At the DFT-HSE06 level, Hg substituting for Cu in Cs5CuO2Te (P4/mmm) (1 in 4) (remark: doubtful: it includes the strain energy of another functional's geometry) shows a substitutional energy of 1.56 eV.
According to MS1, a neutral vacant molybdenum site (VMo) (site 1 of 7) in Ti₃Mo₁₃ (Amm2) (titanium-rich, 32 atoms/cell) (remark: doubtful: it includes the strain energy of another functional's geometry) has an E_f of 3.49 eV.
According to DFT-HSE06, a sheet of MnCr2O8 (P-3) (1 layer) has an average electron effective mass of 3.00 mₑ.
At the rVV10 level, a neutral vacant tungsten site (VW) (next to 1 S and 5 Se) in TaW₃S₃Se₅ (Pm) (24-atom supercell) shows an electronic DOS in a window of about ±0.4 eV centered on the Fermi energy of 0.469 states/eV per atom.
According to DFT-HSE06, PtSe (P4₂/m) has a formation energy of -0.51 eV atom⁻¹.
According to vdW-DF-C09, CaMn4Ge6 (I-42m) has a total magnetic moment per atom of 0.53 μ_B/atom.
According to DFT-r2SCAN, a hafnium substitutional on tantalum (HfTa) (site 3 of 4) in ordered Ta₀.₈Nb₀.₂N (Cm) (1 of 12 replaced) (remark: doubtful) has a substitutional energy of -0.15 eV.
According to r²SCAN+D4, Cd4S3Se (Pmmm) has a formation energy of -0.74 eV atom⁻¹.
According to DFT-HSE06, a neutral vacant selenium site (VSe) (next to 1 Ag and 1 Se) in CsAgSe₄ (P2₁2₁2₁) (24-atom supercell) has a calculated largest energy gap near the Fermi level of 1.843 eV and a calculated HOMO-LUMO energy gap ΔEHL of 1.843 eV. As measured, undoped CsAgSe4 (P212121) has a band gap of 1.63 eV (optical diffuse reflectance).
At the PET-MAD-S 1.6 (machine-learned potential) level, a neutral Mo-on-Se antisite (site 4 of 4) in TaNb2MoSe8 (Pmm2) (24-atom cell, from the pure elements) (remark: doubtful: it includes the strain energy of another functional's geometry) shows an E_f of 4.45 eV.
According to DFT-r2SCAN, an aluminum substitutional on cadmium (AlCd) (site 2 of 3) in Mg₂Cd₃ZnSe₆ (Cm) (1 of 9 replaced) has a calculated largest energy gap near the Fermi level of 1.816 eV and a calculated HOMO-LUMO energy gap ΔEHL of 0.000 eV.
At the TM level, a sheet of 1T-Ta2CS2 (P-3m1) (1 layer) shows an electronic DOS in a window of about ±0.2 eV centered on the Fermi energy of 0.281 states/eV per atom.
According to DFT-PBEsol, the (112̄0) facet of CsClF₆ (R3̄) (15.8-Å-thick slab) has a surface energy of 0.05 J m-2.
According to DFT-r2SCAN, a ruthenium substitutional on scandium (RuSc) in wolframite-type ScNbO₄ (P2/c) (1 of 4 replaced) (remark: doubtful) has a calculated largest energy gap near the Fermi level of 1.115 eV. As measured, undoped ScNbO4 (monoclinic wolframite-type, P2/c) has a band gap of 4.8 eV (powder, UV-vis diffuse reflectance).
According to DFT-PBEsol, Hf substituting for Pu in PuSe (Fm-3m) (1 in 16) has an a-axis length of 5.739 Å, a mean dopant-site bond length (CN = 6) of 2.789 Å and a relative change in mean atomic volume of -1.541 %.
At the HISS level, a phosphorus substitutional on tellurium (PTe) (site 1 of 2) in ordered HfSe₁.₅Te₀.₅ (P3m1) (1 of 8 replaced) shows an electronic DOS in a window of about ±0.4 eV centered on the Fermi energy of 0.074 states/eV per atom.
According to DFT (LDA), YGaSc₄Al₄N₁₀ (C2) (remark: doubtful: it includes the strain energy of another functional's geometry) has a formation energy of -1.93 eV atom⁻¹.
According to vdW-DF, the (010) facet of YSc₂CuAl₃Ge₂ (Amm2) (17.7-Å-thick slab) (remark: doubtful: it includes the strain energy of another functional's geometry) has a surface energy of 1.09 J m-2.
According to DFT (LDA), HfTiS₂Se₂ (C2/m) has an electronic DOS in a window of about ±0.2 eV centered on the Fermi energy of 0.133 states/eV per atom.
According to DFT-HSE06, the (010) facet of Rb₂HOBr (P2₁/m) (6.6-Å-thick slab) has an ionization energy of 5.38 eV.
According to SCAN, a neutral scandium-on-yttrium antisite (ScY) in YScNb₂Ge₂ (P4mm) (24-atom supercell) has an electronic DOS in a window of about ±0.4 eV centered on the Fermi energy of 0.748 states/eV per atom.
According to v2-sregTM, LuLaO2 (R-3m) has an electronic DOS in a window of about ±0.4 eV centered on the Fermi energy of 0.249 states/eV per atom.
At the DFT-r2SCAN level, Ni substituting for V in Zr2TiVN4 (R3m) (1 in 4) (remark: doubtful: the cells may differ in a second way, such as a distortion that only some of them made, so their differences needn't come from the stated change) shows an electronic DOS in a window of about ±0.4 eV centered on the Fermi energy of 0.419 states/eV per atom.
At the r²SCAN+rVV10 level, the (110) facet of VNiGa (I4mm) (3.8-Å-thick slab) shows a surface energy of 2.14 J m-2.